crystal, symmetry, method, V/N [Å³ per atom], expt.
AuSnSb, F-43m, rSCAN, 26.2, -
rock-salt HfN, "Fm3̄m, cubic", DFT (LDA), 11.0, volume 11.53 Å³/atom (diffraction)